First-principles data

Formula	Symmetry	System	Theory	Mean atomic volume [Å^3/atom]	lab value
GeSiO4	C2	+0.75% biaxial strain in the (001) plane	PBE	16	-
SnWS4	P-6m2, hexagonal	-	PBE+D3(BJ)	20	-
Zr4CN3	Cmmm, orthorhombic	+0.75% isotropic strain within the (001) plane	PBE	13	-
InSnO3Br	Pmmm, orthorhombic	+1.6% isotropic strain within the (001) plane	PBEsol	16	-
B2NSb	P-6m2, hexagonal	-	LDA	14	-
paraelectric LiTaO3	-	at 4 GPa	PBE	11	LiTaO3 (R3c) at ambient pressure: volume 10.56 Å³/atom (diffraction)
Ca2LiGe	F-43m, cubic	-	PBEsol	23	-
Sn5Ge7	C2, monoclinic	+3% isotropic strain within the (010) plane	r²SCAN	26	-